La6InGe2 (space group P-62m) / PBEsol / DOS within ~0.4 eV of EF: 1.082 states/eV per atom
ordered Pt2Ge0.2Si0.8 (space group P-1, no. 2), Ga-for-Si substitution (site 2 of 2), site fraction 1/8 / MACE-MPA-0 (machine-learned potential) (remark: doubtful) / energy of substitution: 0.49 eV
rock-salt VN / SCAN / mean atomic volume: 8.6 Å³ per atom; vs measured: volume 8.82 Å³/atom (293 K, diffraction)
AgCu2Al2(100) surface (space group P4/mbm, no. 127), 7.1 Å slab / LDA / WF: 4.56 eV
Pt3In4 (space group R-3m) / r2SCAN+SOC / DOS within ~0.4 eV of EF: 0.398 states/eV per atom
Pd4Au4Ag (space group I4/mmm), (100) surface, 16.9 Å film / HSE06 / computed bandgap energy: 0.00 eV
wolframite-type ScNbO4 (space group P2/c), Ru substituting for Sc, 1 in 4 / r2SCAN / energy of substitution: 7.97 eV
Nb5VW4(101) surface (space group P4/mmm, no. 123), 9.4 Å slab / r2SCAN / mean distance to the closest neighbouring atom: 2.679 Å / slab thickness between the outermost nuclei: 8.539 Å / shortest interatomic distance: 2.582 Å